| crystal | space group | system | theory | remark | result | experiment |
|---|---|---|---|---|---|---|
| TaVO5 | P2/m | +2% biaxial strain in the (001) plane | GLLB-SC | doubtful | reciprocal of the direction-averaged inverse hole effective mass 9.316 m_0 | - |
| RhCo | P-6m2 | +1.2% biaxial strain in the (10-10) plane | SevenNet-l3i5 (machine-learned potential) | - | energy difference ΔE with respect to the unstrained lattice 3.348 meV atom⁻¹; avg. in-plane stress (+ = tension) 3.454 GPa | - |
| ordered ZnS0.8Se0.2 | Cm | - | HSE06@PBE | - | calculated electronic band gap 3.03 eV | - |
| ordered W0.5Mo0.5S1.5Se0.5 | P3m1 | - | PBE+D3(BJ) | - | heat of formation -0.88 eV/atom | - |
| Ti2CCl2 | P-3m1 | - | rVV10 | - | lowest Γ-point phonon frequency excluding acoustic modes (imaginary reported as negative) 138.9 cm^-1 | - |
| TiTa2NbO8 | Immm | - | CHGNet 0.3.0 (machine-learned potential) | without LO-TO splitting | highest phonon wavenumber at q = 0 (without LO–TO splitting) 573 cm^-1 | - |
| VNbO4 | Cmmm | - | GGA-PBE | - | DOS near EF (about ±0.2 eV) 0.557 states/eV per atom; spin polarisation near the Fermi level 84.49 %; largest local magnetic moment (spin contribution) 1.597 μ_B | - |
| GeBi2Se2Te2 | - | free-standing 2D crystal | RPBE | doubtful: it includes the strain energy of another functional's geometry | heat of formation -0.22 eV/atom | - |
| wurtzite GaN | P63mc | - | PW91 | - | atomic volume 11.9 Å3/atom | volume 11.52 Å³/atom (diffraction) |
| ordered Ga0.75Al0.25N | P3m1 | - | GFN1-xTB (tight binding) | - | shear modulus (VRH average) 51.68 GPa; modulus of elasticity (Hill average) 131.8 GPa; C11 174.1 GPa; C12 65.46 GPa; C13 51.07 GPa; C33 197.2 GPa | - |
| zinc metavanadate (ZnV2O6) | C2 | +2.4% biaxial strain in the (001) plane | r²SCAN | doubtful: this method may have relaxed the cell to another structure than the given one | conduction-band effective mass 5.34 m_0 | - |
| ordered Ca0.5Sr0.5ZrO3 | P4/mmm | - | HSE06@PBE | - | calculated Eg (direct) 5.617 eV | - |
| YInN2 | R-3m | - | r²SCAN | - | reciprocal of the direction-averaged inverse hole effective mass 0.655 m_0 | - |
| wurtzite aluminum arsenide | - | - | GFN1-xTB (tight binding) | - | C44 22.06 GPa; Poisson's ratio (Voigt–Reuss–Hill average) 0.321; hardness (Vickers, empirical estimate) 4.142 GPa; polycrystalline longitudinal sound velocity 5.159 km s⁻¹; speed of sound (shear waves, polycrystal) 2.652 km s⁻¹; elastic-constant Debye temperature TD 317.0 K | AlAs (F-43m): longitudinal speed of sound 5.7 km/s (approximate, derived from GaAs/AlAs superlattice line frequencies with elastic model, along growth axis, Raman folded acoustic phonons); AlAs (sphalerite, F-43m): Debye temperature 400 K; AlAs (zincblende, F-43m): Poisson's ratio 0.3, Vickers hardness 5 GPa |
| RbMnHg3F9 | P-6c2 | - | PBE+U | - | heat of formation -2.13 eV/atom | - |
| Li2PbSnS5 | P3m1 | - | vdW-DF-cx | - | DOS near EF (about ±0.2 eV) 0.343 states/eV per atom | - |